Computed values

Compound & Symmetry & System & Functional & Remark & Result & experiment \\
\hline
CaAlSi3 & P3m1 & - & r²SCAN & - & mass per unit volume 2.45 g/cc; formation energy with respect to competing phases 134 meV per atom; cohesion energy 4.11 eV/atom; total DOS at the Fermi energy 0.22 per eV per atom & - \\
orthorhombic ClGa4P3S & #29 & - & r2SCAN+D4 & or more & hole effective mass in the heaviest direction 50 m₀ & - \\
monoclinic Br7ClSn4 & #6 & - & r2SCAN+rVV10 & - & calculated EP at the smallest direct gap 0.49 eV & - \\
tetragonal AgGeInSe4 & #82 & - & r²SCAN & without LO-TO splitting & ω_max(Γ) 288 cm-1 & - \\
trigonal ClGa2PS & #156 & - & r2SCAN+D4 & - & enthalpy of formation -0.82 eV/atom & - \\
orthorhombic B2RhY & #62 & - & r²SCAN & - & average volume per atom 12.6 Å³/atom & - \\
trigonal I2La2P & #164 & - & r²SCAN & - & r2SCAN plasma frequency 2.59 eV; electrical resistivity of a square nanowire 8 nm wide at 300 K (r2SCAN) 55.1 μΩ·cm; phonon-limited resistivity at 77 K from the Ziman formula (r2SCAN) 10.04 μΩ·cm; temperature coefficient of the phonon-limited resistivity at 300 K in r2SCAN 0.35 % per K; τ_Drude (300 K, r2SCAN) 13.3 fs; electrical resistivity anisotropy ratio (max/min) 70.81 & - \\
monoclinic CdK2SiTe4 & #5 & - & HSE & - & calculated minimum direct band gap 2.38 eV & - \\
Na2MgF4 & C2/m & - & rev-vdW-DF2 & - & enthalpy of formation -3.13 eV/atom & - \\
YInSe2 & R-3m & - & rev-vdW-DF2 & - & net magnetic moment μ 0.00 μ_B/atom & - \\
AgSb2Se3Cl & C2/m & - & r2SCAN+rVV10 & - & lowest optical phonon frequency at Γ 20 cm-1; frequency of the highest optical mode at the Γ point (LO–TO splitting included) 239 cm-1 & - \\
NaRaAu & Cmcm & - & GGA-PBEsol & - & logarithmic average phonon frequency ω_log 6.3 meV; λ⟨ω²⟩ 19 meV² & - \\
Ba2BiBr & R-3m & - & r2SCAN+rVV10 & - & electron DOS mass 1.01 m₀; effective electron mass mn* in the direction of lowest mass 0.38 m₀; effective electron mass mn* in the direction of largest mass 0.43 m₀; energy separation to the next conduction band at the CBM 2.10 eV; hole DOS mass 2.99 m₀; effective hole mass mh* along the direction of smallest mass 1.47 m₀ & - \\
monoclinic ClInS3Zr & #11 & - & HSE & - & calculated minimum direct band gap 2.06 eV & - \\
tetragonal CLaNb2Si2 & #123 & - & r2SCAN+rVV10 & - & net magnetic moment μ 0.00 μ_B/atom & - \\
Ba2PdPt & Pmma & - & GGA-PBEsol & - & electron-phonon resistivity at 300 K along the direction of highest conductivity 33.61 μΩ·cm; electrical resistivity anisotropy ratio (max/min) 1.50; Ziman resistivity ρe-ph at T = 77 K 9.44 μΩ·cm; relative temperature coefficient of the electron-phonon resistivity, d(ln ρ)/dT, at 300 K 0.34 % per K; electron momentum relaxation time at 300 K (Drude model) 31.9 fs; plasma frequency (PBEsol) 1.93 eV & - \\
AgCu5S4 & Cm & - & r²SCAN & - & average volume per atom 16.2 Å³/atom & - \\
monoclinic O8UV2 & #12 & - & r²SCAN & - & average volume per atom 12.9 Å³/atom & O8UV2 (Pnma): volume = 15.90 Å³/atom (diffraction) \\
monoclinic Ba5Ge2S19Zr5 & #11 & - & r2SCAN+rVV10 & without LO-TO splitting & ω_max(Γ) 442 cm-1 & - \\
tetragonal CsGaI4 & #85 & - & r2SCAN+rVV10 & - & enthalpy of formation -1.03 eV/atom & - \\
hexagonal BiSr & #194 & - & GGA-PBE & - & net magnetic moment μ 0.00 μ_B/atom & - \\
rhombohedral CuPtTe3 & #160 & - & r2SCAN with spin-orbit coupling & - & Fermi-surface-averaged spin splitting in r²SCAN 78 meV & - \\
NbP & P63/mmc & - & r²SCAN & - & mass per unit volume 6.44 g/cc; formation energy with respect to competing phases 73 meV per atom; cohesion energy 5.94 eV/atom; total DOS at the Fermi energy 0.48 per eV per atom & NbP (tetragonal, I41md): density = 6.5 g/cm³ (298 K) \\
cubic H3InK & #221 & - & GGA-PBEsol & - & average volume per atom 14.7 Å³/atom & - \\
NaSb & P21/c & - & r²SCAN & - & enthalpy of formation -0.46 eV/atom & formation enthalpy = -66.11 kJ/mol (selected value of Hultgren et al.) \\
monoclinic BrH2SiTl & #11 & - & r2SCAN+rVV10 & - & net magnetic moment μ 0.00 μ_B/atom & - \\
Hf3GeO8 & P1 & - & r²SCAN & - & average volume per atom 11.1 Å³/atom & - \\
LiIrO3 & R3c & wavelength: 633, thickness: 200 & GGA-PBEsol & - & difference in reflectivity between polarization directions at a wavelength of 633 nm 12 points & - \\
triclinic Ag2F12ScY & #2 & - & r2SCAN+rVV10 & - & average volume per atom 13.9 Å³/atom & - \\
Ta2Ru3RhB4 & P1 & - & r2SCAN, from the Fermi surface & - & directionally averaged Drude plasma energy 1.64 eV & - \\
akimotoite (MgSiO3) & R-3 & - & HSE & - & calculated energy band gap 8.19 eV & MgSiO3 (enstatite, Pbca): band gap = 8.8 eV (300 K, normal-incidence specular reflectance) \\
KFeZnAs2 & I-4m2 & - & r2SCAN, averaged at 300 K & - & mean hole effective mass mh* 0.49 m₀ & - \\